- Ca4N2Se (space group Cmcm, #63): DFT-PBEsol incompressibility 68 GPa
- BeAl2Te3Se (space group P1, #1): r2SCAN+rVV10 me* 0.36 m₀
- K3H2F (space group Immm, #71), external pressure of 3 GPa: DFT-r2SCAN wavenumber of the lowest-lying optical phonon at the Brillouin zone centre (negative if imaginary) 108.1 cm^-1, mean high-frequency relative permittivity 2.417, long-wavelength refractive index n∞ averaged over polarisation directions 1.555
- arsenious oxide (space group Fdd2, #43): EV93 calculated E_gap 3.8 eV [observed: As2O3 (monoclinic, P21/c): band gap 4.0 eV]
- Ni3PtSi8 (space group Pm-3m, #221): PET-OMAD-S (machine-learned potential) atomic volume 14 Å3/atom
- B4P3N (space group Imm2), +1% biaxial strain in the (010) plane: rVV10 atomic volume 15 Å3/atom
- PbSnSSe (space group P2/m), -0.5% uniaxial strain along [100]: DFT-r2SCAN largest Sn–ligand distance in the first coordination shell 2.967 angstrom, average strain perpendicular to the loading direction 0.178 %
- In2Ga2AlSb5 (space group R3m, #160): PET-OMAD-S (machine-learned potential) wavenumber of the lowest-lying optical phonon at the Brillouin zone centre (negative if imaginary) 26.97 cm^-1
- Mg3CdO4 (space group P3m1, #156): PET-OMAD-S (machine-learned potential) (remark: without LO-TO splitting) highest Γ-point phonon frequency 630 cm^-1
- BaHN (space group I4mm, #107): TPSS atomic volume 17 Å3/atom
- Cu4Bi (space group I4/m, #87): SOGGA wavenumber of the lowest-lying optical phonon at the Brillouin zone centre (negative if imaginary) 93.02 cm^-1
- Cu3ScAl2O6 (space group C2/m): r2SCAN-L me* 0.71 m₀
- MgBiS2Br (space group C2/m, #12): r2SCANh atomic volume 24 Å3/atom
- HgCd3STe3 (space group R3m, #160): HISS calculated E_gap 0.9 eV
- RuGe2 (space group C2/m, #12), under uniaxial strain of +1% in the [100] direction: PET-MAD-S 1.6 (machine-learned potential) strain energy 1.120 meV per atom, uniaxial normal stress (compression negative) 2.313 GPa
- Cu2ZnIn2Se5 (space group Cm, #8): optB86b-vdW (remark: doubtful: it includes the strain energy of another functional's geometry) formation energy from the elements -0.4 eV atom⁻¹
- PdCu4Sn (space group F-43m): PET-MAD-S 1.6 (machine-learned potential) incompressibility 123 GPa
- Ca3In2O6 (space group I4/mmm, #139): MACE-MPA-0 (machine-learned potential) formation energy from the elements -2.3 eV atom⁻¹
- TiIr (space group Pmma, #51): DFT-HSE06 wavenumber of the lowest-lying optical phonon at the Brillouin zone centre (negative if imaginary) 85.87 cm^-1
- Sr5Se2S2Te (space group Cm, #8): PET-MAD-S 1.6 (machine-learned potential) atomic volume 31 Å3/atom
- Zr2AlC (space group R-3m, #166): HSEsol average DOS within approximately ±0.2 eV of the Fermi level 0.265 states/eV per atom, avg. Fermi velocity vF 6.376 10⁵ m/s
- LaNi2B2 (space group C2/c, #15): DFT-r2SCAN electron-phonon resistivity at 300 K 56 μΩ cm
- CaZnGe (space group P6_3/mmc, #194): DFT (LDA) formation energy from the elements -0.6 eV atom⁻¹
- CaAgSCl (space group R3m, #160): r2SCAN+rVV10 (remark: without LO-TO splitting) highest Γ-point phonon frequency 254 cm^-1
- zincblende boron monophosphide: HSE03 calculated minimum vertical band gap 4.169 eV [observed: BP (F-43m): smallest direct gap 4.25 eV (film, photo- and electroreflectance)]
- KGaSe2 (space group I-42d): PET-MAD-S 1.6 (machine-learned potential) atomic volume 29 Å3/atom
- K4H4TeS3 (space group P1): DFT-PBEsol hole conductivity effective mass (directional harmonic mean) 1.831 m₀, Voigt–Reuss–Hill shear modulus 7.83 GPa, VRH Young's modulus 20.29 GPa, maximum zone-centre vibrational frequency of the computational cell 3950 cm^-1, ΔE_mix vs. P1 KHTe and P1 KHS 9.423 meV per atom, isotropic Poisson ratio (VRH) 0.296
- ZrSi4C5 (space group I-4, #82): DFT-PBEsol ΘD (elastic) 745.8 K
- Ge8S3SeTe4 (space group R-3m): DFT-r2SCAN calculated density 5.620 g/cm3, mean nearest-neighbour (NN) spacing 2.812 angstrom, unit-cell edge length a 8.107 angstrom, unit-cell parameter c 19.73 angstrom, mean bond length between the Ge site and its 6 nearest neighbours 2.863 angstrom
- Sc3Ni2Zn (space group P4/mmm, #123): DFT-HSE06 wavenumber of the lowest-lying optical phonon at the Brillouin zone centre (negative if imaginary) 91.10 cm^-1
- Rb3Cl2Br (space group P-3m1, #164): DFT-HSE06 calculated minimum vertical band gap 5.616 eV
- NiSnO2 (space group P6_3/mmc, #194): DFT-PBEsol (remark: not the ground state) average DOS within approximately ±0.2 eV of the Fermi level 0.539 states/eV per atom, electron spin polarization in an energy window around EF 68.77 %